DFT results

r2SCAN+D3(BJ) gives Mo3PtS7Te [Pm] ([100] axis strained uniaxially by -2.4%) a volume per atom of 19.5 Å3/atom.
DFT (r2SCAN) predicts that Sn5Zn2Se3Te4 [Imm2] has a volume per atom of 28.7 Å3/atom.
MACE-MPA-0 (machine-learned potential) gives Ca5CrSe6 [C2/m] a volume per atom of 25.5 Å3/atom.
GFN1-xTB (tight binding) predicts that TiO2(B) [C2/m] (+1% uniaxial strain along [100]) has a volume per atom of 10.6 Å3/atom. As measured, unstrained TiO2 (P42/mnm) has a volume of 10.39 Å³/atom (300 K, diffraction).
DFT (PBEsol) gives BOs6Si2 [P-62m] a volume per atom of 12.6 Å3/atom.
PET-MAD-S 1.6+D3(BJ) (machine-learned potential) predicts that AtCN [R3m] has a volume per atom of 26.2 Å3/atom.
PET-OMat-S (machine-learned potential) predicts that Cs2I6RbTl3 [C2/m] (ε_biax = -3.6% in the (001) plane) has a volume per atom of 49.7 Å3/atom.
hybrid DFT (HSE06) predicts that ordered BaMg0.75Zn0.25 [P4/mmm] (ε_biax = -1.2% in the (001) plane) has a volume per atom of 39.9 Å3/atom.
DFT (PBEsol) gives SnNb2O6 [C2/c] (-2.4% uniaxial strain along [100]) a volume per atom of 12.7 Å3/atom. When unstrained SnNb2O6 (C2/c) is measured, the volume is 12.87 Å³/atom (diffraction).
DFT (r2SCAN) gives Fe2Pt [P-3m1] (P = 20 GPa) a volume per atom of 12.3 Å3/atom.
BLYP gives Nb7O30W6 [P3] a volume per atom of 14.2 Å3/atom.
DFT (PBEsol) gives CsRb2CdF5 [Immm] (-0.75% biaxial strain in the (100) plane) a volume per atom of 20.5 Å3/atom.
DFT (r2SCAN) gives Ge4LaNi2Y [Amm2] a volume per atom of 18.4 Å3/atom.
DFT (r2SCAN) gives γ''-NbNi3 [I4/mmm] ([001] axis strained uniaxially by +1%) a volume per atom of 12.1 Å3/atom. When unstrained NbNi3 (I4/mmm) is measured, the volume is 12.14 Å³/atom (diffraction).
PET-OMAD-S+D3(BJ) (machine-learned potential) gives AlCuHg2Te4 [Pmn2_1] ([100] axis strained uniaxially by -2%) a volume per atom of 29.2 Å3/atom.
r2SCAN+D3(BJ) predicts that As2SSe2 [R-3m] (at 2 GPa) has a volume per atom of 21.0 Å3/atom.
DFT (PBEsol) predicts that Mg2Zn3O5 [Imm2] (-3% biaxial strain in the (001) plane) has a volume per atom of 11.6 Å3/atom.
Stillinger-Weber (force field) gives S3SeTe4Zn8 [C2] a volume per atom of 24.5 Å3/atom.
vdW-DF-C09 gives H8Si [I-4m2] (P = 2 GPa) a volume per atom of 8.4 Å3/atom.
DFT (PBEsol) gives Ca2O4Sn [Pbam] (ε_biax = +1.5% in the (001) plane) a volume per atom of 13.2 Å3/atom. Experimentally, unstrained Ca2O4Sn (Pbam) has a volume of 13.02 Å³/atom (diffraction).
rev-vdW-DF2 gives Br4I2Sn3 [P-3m1] (ε_biax = +1% in the (0001) plane) a volume per atom of 36.7 Å3/atom.
DFT-LDA predicts that PdTe2 [P-3m1] (-1.5% biaxial strain in the (10-10) plane) has a volume per atom of 23.1 Å3/atom. When unstrained PdTe2 (P-3m1) is measured, the volume is 23.90 Å³/atom (113 K, diffraction).
DFT (PBEsol) gives Mn [P6_3/mmc] (P = 15 GPa) a volume per atom of 10.0 Å3/atom. Experiment gives Mn (I-43m) at ambient pressure a volume of 12.21 Å³/atom (298 K, diffraction).
DFT (r2SCAN) predicts that Mo4NiTi5 [P4/mmm] has a volume per atom of 15.3 Å3/atom.